Computed values

According to DFT-PBE, O substituting for N in Ga2Al2NP3 in C2 (1 in 4) has an a of 11.62 angstrom, a b of 5.282 angstrom, a cell parameter along the c axis of 5.284 angstrom, an average of the 4 shortest interatomic distances from the doping site of 2.118 angstrom and a change in average atomic volume of 1.154 %.
According to DFT-PBEsol, orthorhombic TiZrHf₂O₈ in C222, #21 has an a of 5.557 angstrom, a b of 10.35 angstrom and a cell parameter along the c axis of 5.566 angstrom.
According to DFT-r2SCAN, orthorhombic ruthenium diboride in Pmmn, #59 has an a of 2.867 angstrom, a b of 4.643 angstrom and a cell parameter along the c axis of 4.039 angstrom. When it is measured, a = 2.865 Å (neutron powder diffraction, on the paper's own axes).
According to r2SCAN+D3(BJ), a substitutional nitrogen impurity at the oxygen site in tetragonal niobium oxytrichloride in P-42₁m, #113 (25% N) has an a of 10.89 angstrom, a cell parameter along the c axis of 3.864 angstrom, a mean separation between the doped site and its nearest neighbour (NN) of 1.973 angstrom and a change in average atomic volume of 0.084 %.
According to DFT-PBEsol, monoclinic CdMgS₂ in Cm, #8 has an a of 7.057 angstrom, a b of 4.075 angstrom, a cell parameter along the c axis of 6.574 angstrom, a density of 3.528 g/cm³, a nearest-neighbor distance averaged over all atoms of 2.469 angstrom and an average distance between S and its 4 nearest neighbours of 2.486 angstrom.
According to DFT-r2SCAN, a substitutional zirconium impurity at the tantalum site in orthorhombic Nb₂TaP₃ in Fdd2, #43 (25% Zr) has an a of 4.733 angstrom, a b of 14.19 angstrom, a cell parameter along the c axis of 11.51 angstrom, an average of the 6 shortest interatomic distances from the doping site of 2.600 angstrom and a change in average atomic volume of 1.529 %.
At the DFT-PBEsol level, Hf3NbN4 in C2/m shows an a of 10.44 angstrom, a b of 3.150 angstrom, a cell parameter along the c axis of 5.510 angstrom and an interaxial angle β in the conventional cell of 100.4 degrees.
According to r2SCAN+D3(BJ), rhombohedral GaInSe₂ in R3m, #160 has an a of 3.880 angstrom, a cell parameter along the c axis of 24.75 angstrom, a density of 5.287 g/cm³, a nearest-neighbor distance averaged over all atoms of 2.554 angstrom and a mean layer spacing of 8.252 angstrom.